DFT results

| crystal | space group | case | method | remark | result | measured |
|---|---|---|---|---|---|---|
| Ir2CuZn5 | I4/mmm | - | PBEsol | - | cell volume per atom 13.1 Å³ per atom | - |
| monoclinic K$_{2}$Na$_{2}$ZrSe$_{4}$ | C2/m | - | r2SCAN | without LO-TO splitting | top zone-centre optical mode 252 cm^-1 | - |
| tetragonal SrIrCoSi$_{2}$ | I$\bar{4}$m2 | - | HSE06 | - | calculated energy band gap 0.00 eV | - |
| antiferrodistortive SrTiO$_{3}$ | - | shear strain of +3.6% between the [110] and [001] directions | HSE06 | - | calculated energy band gap 3.32 eV | unstrained SrTiO3 (I4/mcm): band gap = 3.2 eV (single crystal, 4.2 K, spectroscopic ellipsometry) |